Computed values

Calculations on tetragonal CuPdNi2Mn2 (P4/mmm, #123) with r2SCAN yield a density of 8.634 g/cc and a mean nearest-neighbour (NN) spacing of 2.518 angstrom. With r2SCAN, we obtain for cubic SnPd4Ag (F-43m, #216) (lattice fixed to that of AgCu4Sn) a ν (Hill average) of 0.403, a vL (polycrystal) of 5.875 km/s, a shear sound speed (polycrystalline) of 2.369 km/s and a Debye temperature (elastic) of 329.8 K. With PBEsol, we obtain for monoclinic NiNaBaF6 (C2, #5) (lattice fixed to that of BaCuNiF6) a mean nearest-neighbour (NN) spacing of 1.978 angstrom and an avg. NN distance at the Na site (4 neighbors) of 2.194 angstrom. With HSE06, we obtain for tetragonal PbCdP2 (P-4m2, #115) a theoretical band-gap energy of 0.0 eV. Calculations on orthorhombic Co3MoW2 (Pmm2, #25) (under 3 GPa pressure) with rev-vdW-DF2 yield a theoretical band-gap energy of 0.0 eV. Calculations on Te (P3121) with PET-MAD-S 1.6+D3(BJ) (machine-learned potential) yield a mean atomic volume of 35 Å³/atom. Experiment gives it a volume of 33.99 Å³/atom (diffraction). With PBEsol, we obtain for NbCoNiAl (F-43m) (-1.5% biaxial strain in the (001) plane) a mean atomic volume of 13 Å³/atom. With LDA, we obtain for orthorhombic AlRu3Ti4 (Pmmm, #47) (remark: doubtful: it includes the strain energy of another functional's geometry) a ΔEf of -0.7 eV atom⁻¹.